mBEEF predicts that Ag3Mg4Rh2 (space group P-3m1, No. 164) has a mean atomic volume of 16 Å^3/atom.
DFT (PBEsol) gives Sr3SiO (space group Pnma) a mean atomic volume of 25 Å^3/atom. In the lab, it shows a volume of 25.54 Å³/atom (diffraction).
EAM (force field) predicts that Ni4Pd2Pt (space group R3m, No. 160) has a mean atomic volume of 13 Å^3/atom.
MACE-MPA-0 (machine-learned potential) gives LiNbO3-type MgO3Sn a mean atomic volume of 12 Å^3/atom.
DFT (PBEsol) gives Ag8GaZn2 (space group C2/m, No. 12) a mean atomic volume of 16 Å^3/atom.
PET-MAD-S 1.6 (machine-learned potential) gives Pd4Se (space group P-421c, No. 114) a mean atomic volume of 16 Å^3/atom.
SevenNet-l3i5 (machine-learned potential) gives MgSeTe4Zn4 (space group Cm, No. 8) a mean atomic volume of 29 Å^3/atom.
DFT (PBEsol) gives Ge2NiTa3Zr3 (space group P-62m, No. 189) a mean atomic volume of 18 Å^3/atom.